DFT results

## ZnThP2 (space group P3m1, #156)
r2SCAN meta-GGA results
mean atomic volume: 23.9 Å³ per atom

## AlTi3O (space group Pm-3m, #221)
r2SCAN meta-GGA results
mean atomic volume: 13.8 Å³ per atom

## PbAg2Ba2 (space group Immm, #71)
r2SCAN meta-GGA results
mean atomic volume: 32.0 Å³ per atom

## KSbS2 (space group C2/c, #15)
r2SCAN+rVV10 results
mean atomic volume: 28.6 Å³ per atom

## platinum(II) sulfate (PtSO4) (space group P4_2/m, #84)
r2SCAN meta-GGA results
mean atomic volume: 13.7 Å³ per atom

## Pb2Li2Te3 (space group R-3m, #166)
r2SCAN+rVV10 results
mean atomic volume: 29.5 Å³ per atom

## ZnRe2Ti5 (space group P4/mmm, #123)
r2SCAN meta-GGA results
mean atomic volume: 15.5 Å³ per atom

## corundum-type titanium(III) oxide (space group R-3c, #167)
DFT (PBEsol) results
mean atomic volume: 10.2 Å³ per atom
experimental value: volume = 10.53 Å³/atom (diffraction)